First-principles data

In the lab, unstrained PdAs2 (Pa-3) shows a volume of 17.87 Å³/atom (diffraction). PdAs$_2$ in #139 (+2.4% biaxial strain in the (001) plane) was studied in PBE+D3(BJ), where its cell volume per atom equals 17.3 A^3/atom.